ordered Ge0.5Si0.5O2(001) slab [#5], thickness t = 6.3 Å
functional: HSE06@PBE
calculated smallest valence-to-conduction band gap at the same k-point: 4.755 eV

ordered Ga0.75Al0.25N(11-20) slab [#156], thickness t = 7.9 Å
functional: HSE06@PBE
calculated smallest valence-to-conduction band gap at the same k-point: 3.201 eV
observed: Ga0.75Al0.25N (alloy, P63mc): band gap = 3.95 eV (film, 106 nm, 300 K, spectroscopic ellipsometry)

orthorhombic perovskite MgGeO3(100) slab, thickness t = 5.1 Å
functional: HSE06@PBE
calculated smallest valence-to-conduction band gap at the same k-point: 3.905 eV
observed: bulk MgGeO3 (Pbca): optical gap = 5.68 eV (polycrystal, 295 K, diffuse reflectance)

MgZnO2 [Cm]
functional: PBE
calculated smallest valence-to-conduction band gap at the same k-point: 2.024 eV
observed: MgZnO2 (alloy, P63mc): band gap = 4.5 eV (film)

Bi2 S3 Sb2 Se1 Te2 [#6]
functional: HSE06@PBE
calculated smallest valence-to-conduction band gap at the same k-point: 1.222 eV

ordered Cd0.5Zn0.5O(11-20) slab [#156], thickness t = 10.1 Å
functional: HSE03
calculated smallest valence-to-conduction band gap at the same k-point: 1.834 eV

ordered AlP0.6As0.4 [#160]
functional: HSE06
calculated smallest valence-to-conduction band gap at the same k-point: 3.127 eV

ScGaO3 [R3c]
functional: PBE
calculated smallest valence-to-conduction band gap at the same k-point: 3.605 eV

S3 Sb2 [#166]
functional: HSE06@PBE
calculated smallest valence-to-conduction band gap at the same k-point: 0.544 eV
observed: S3 Sb2 (Pnma): smallest direct gap = 1.72 eV (single crystal, direct, optical absorption)

Pb6S5Se [P-3m1], (10-10) surface, 10.9 Å film
functional: PBEsol
calculated smallest valence-to-conduction band gap at the same k-point: 0.705 eV

Bi1 Br1 O2 Sr1(100) slab [#63], thickness t = 11.7 Å
functional: HSE06
calculated smallest valence-to-conduction band gap at the same k-point: 2.718 eV

InGaAlAs3 [Imm2], (010) surface, 10.3 Å film
functional: PBE0@PBE
calculated smallest valence-to-conduction band gap at the same k-point: 2.352 eV